DFT results

| Crystal | Space group | System | Functional | Remark | Result | experiment |
|---|---|---|---|---|---|---|
| cubic InAl₃As₄ | #215 | uniaxially strained by +1% along [110] | DFT (PBE) | doubtful | ε(0) 13 | - |
| beta′-ZnAu | - | - | DFT (PBE) | - | elastic stiffness coefficient c44 46.92 GPa; ν (Hill average) 0.424 | C44 66.6 GPa (single crystal, 0 K, resonant ultrasound spectroscopy) |
| rhombohedral GeVCSn | #160 | - | rev-vdW-DF2 | - | density ρ 5.895 g/cm3; average nearest-neighbor distance ⟨dNN⟩ 2.190 Å; unit cell dimension a 3.140 Å; length of lattice vector c 25.17 Å; average of the 3 shortest interatomic distances from the V site 1.923 Å | - |
| MgCdZn2O4 | Pmm2 | -3% biaxial strain in the (100) plane | DFT-LDA | without LO-TO splitting | ω_max(Γ) 591 1/cm | - |
| trigonal Sn₂Cd₃MgO₆ | #156 | - | HSEsol | - | calculated bandgap energy 0.0 eV | - |
| tetragonal Ni₂NCl | #115 | - | MACE-MPA-0 (machine-learned potential) | - | lowest zone-centre optic mode frequency (negative when imaginary) 36.96 1/cm | - |
| Ba2ZrTiO6 | P4/mmm | -1% biaxial strain in the (110) plane | r2SCAN meta-GGA | - | out-of-plane strain normal to (110) 0.633 % | - |
| rhombohedral CoI₂ | #166 | - | rev-vdW-DF2 | - | electronic DOS in a window of about ±0.2 eV centered on the Fermi energy 0.749 states/eV per atom; mean magnitude of the group velocity on the Fermi surface 2.790 10⁵ m/s; spin polarisation in the vicinity of the Fermi level 96.36 %; maximum site-projected spin moment 0.915 μ_B | - |
| orthorhombic Bi₂Ca | #63 | - | r2SCAN meta-GGA | doubtful | electronic DOS in a window of about ±0.2 eV centered on the Fermi energy 0.370 states/eV per atom | - |
| monoclinic ZnPdMg₄ | #12 | uniaxial ε_[010] = +1%, ε⊥ = 0 | DFT (PBE) | - | average nearest-neighbor distance ⟨dNN⟩ 2.778 Å; shortest Pd–neighbor distance in the first coordination shell 2.761 Å; longest Pd–X distance (X = first-shell neighbor) 2.776 Å | - |
| orthorhombic Ga₄NiFeLa₂ | #38 | - | DFT (PBE) | - | formation enthalpy -0.5 eV per atom | - |
| hexagonal AlScY₂O₆ | #187 | ε_biax = +1% in the (0001) plane, all other strains zero | DFT (PBEsol) | without LO-TO splitting | ω_max(Γ) 815 1/cm | - |
| monoclinic Zn₅CuO₆ | #8 | - | MACE-MPA-0 (machine-learned potential) | - | volume per atom 12 Å³/atom | - |
| rhombohedral AlSc₃YN₅ | #160 | - | DFT (PBE) | - | arithmetic mean of the Voigt and Reuss shear moduli 128.3 GPa; aggregate Young's modulus Y (VRH) 315.1 GPa; elastic stiffness coefficient c11 369.9 GPa; elastic stiffness coefficient c12 118.0 GPa; elastic stiffness coefficient c13 86.70 GPa; elastic stiffness coefficient c33 417.1 GPa | - |
| trigonal ZnCdTe₂ | #156 | - | PET-OMat-S (machine-learned potential) | - | ΔE (vs. P4̄m2 phase) 10.23 meV atom⁻¹ | - |
| rhombohedral Hg₂Zn₂S₃Se | #160 | - | MACE-MPA-0 (machine-learned potential) | - | volume per atom 24 Å³/atom | - |
| hexagonal AlYO₃ | - | - | r2SCAN meta-GGA | - | calculated bandgap energy 4.4 eV | - |
| tetragonal WRuO₅ | #107 | applied [100]–[001] shear of +0.75% | DFT (PBEsol) | - | electronic DOS in a window of about ±0.2 eV centered on the Fermi energy 0.589 states/eV per atom; spin polarisation in the vicinity of the Fermi level -8.65 %; maximum site-projected spin moment 0.404 μ_B; energy difference ΔE with respect to the unstrained lattice 0.034 meV atom⁻¹; shearing stress 0.098 GPa | - |
| Zr3Si5C8 | P3m1 | -1% uniaxial strain along [0001] | RPBE | - | electron band mass 0.93 m_0 | - |
| In2PAs | P3m1 | - | PBE+D3 | - | formation enthalpy -0.3 eV per atom | - |
| rhombohedral Cu₄Ni₂Pt | #160 | uniaxially strained by +2% along [0001] | PET-OMat-S (machine-learned potential) | - | energy difference ΔE with respect to the unstrained lattice 3.338 meV atom⁻¹; σ (uniaxial, tension positive) 4.374 GPa | - |
| trigonal Ga₃PAsSb | #156 | - | DFT (PBE) | doubtful | electronic DOS in a window of about ±0.2 eV centered on the Fermi energy 0.028 states/eV per atom | - |
| tetragonal Fe₂PCl | #99 | uniaxial ε_[110] = +2%, ε⊥ = 0 | rev-vdW-DF2 | - | net magnetic moment μ 1.1 μB/atom | - |
| orthorhombic NbTaO₅ | #25 | - | DFT (PBE) | - | volume per atom 14 Å³/atom | - |